Simulation summary

crystal	space group	system	method	remark	net moment [μB per atom]	measured
LaMn2Si2	I4/mmm	-	GGA-PBEsol	-	0.67	net moment = 0.688 μB/atom (give or take 0.08, the ferromagnetic component of a canted order, at 3 K, by neutron diffraction, on a powder)
Ag2NiSnS4	Fmm2	-	GGA-PBEsol	-	0.00	-
CoAgInSe3	Cm	-	revTPSS	not the ground state	0.50	-
CrRbS2	#160	-	HSE12	-	0.75	-
InMn	#123	-	GGA-PBEsol	-	1.39	-
Cu2O6SiSn	#25	-	r²SCAN	not the ground state; doubtful: it relaxed to a cell whose proportions differ from the given one's by over 8%	0.20	-
Cl6HfMn	#148	-	HISS	-	0.62	-
Co5Cu	#189	-	r²SCAN	-	1.47	-
MnPt5	#65	-	LDA+SOC	-	0.72	-
Ba2IrNiO6	#225	-	HSE	-	0.50	-
Ag2CdTe4V	#121	-1% uniaxial strain along [001]	HISS	doubtful: it relaxed to a cell whose proportions differ from the given one's by over 8%	0.13	-
CoSn	#11	on the lattice of AuSn	GGA-PBEsol	-	0.74	-
R-phase BFO	-	-1.5% uniaxial strain along [0001], other dimensions held	GGA-PBEsol	-	0.00	BiFeO3 (perovskite): saturation moment per atom = 0.01 μB (in a saturating field, 5 K, weak ferromagnetism of canted antiferromagnet, epitaxial film, SQUID magnetometry)
F6FeTi	#2	on the lattice of MnTiF6	HSE	-	0.00	-
Ni2PdPt	#123	-	SOGGA	-	0.52	-
BiCrO4	#15	-	HSE	doubtful: it relaxed to a cell whose proportions differ from the given one's by over 8%	0.17	-
Au3Ni3Pd2	#21	-	PBEsol+SOC	-	0.23	-
Co3Zn	#123	-	HSE	-	1.38	-
Al3Fe2	#164	-	MS-PBEl	not the ground state	0.79	-
Cl2F2KTi	#123	-	PBEsol+U	-	0.17	-
hexagonal gadolinium(III) oxide	#164	-	PBEsol+D3(BJ)+U	-	2.80	-
L12 Fe3Ga	Pm-3m	+2% biaxial strain in the (001) plane, other dimensions held	HSE03	-	2.17	-
MnNi2Pt2	#12	-	PBEsol+SOC	-	0.99	-
FORu	#156	-	HSE	-	0.33	-
MnV8W3	#115	-	SCAN	-	0.19	-
GeNiO6Y2	#148	-	PBEsol+U	-	0.20	-
tetragonal Mn3Ge	I4/mmm	-	N12	not the ground state	1.15	saturation moment per atom = 0.23 μB (D0_22, 298 K, composition Mn3.4Ge)
CdI2-type vanadium ditelluride	-	-4.5% biaxial strain in the (0001) plane, other dimensions held	MS0	-	0.45	-
Co2Ge2Sr	#139	on the lattice of SrRu2Ge2	GGA-PBEsol	-	0.20	-
MoS2Se2V	#156	at 4 GPa	optB86b-vdW	-	0.12	-
MnInGaTe4	I-4	-	DFT-LDA	not the ground state	0.71	-
GeNi7	#225	-	GGA-PBEsol	-	0.32	-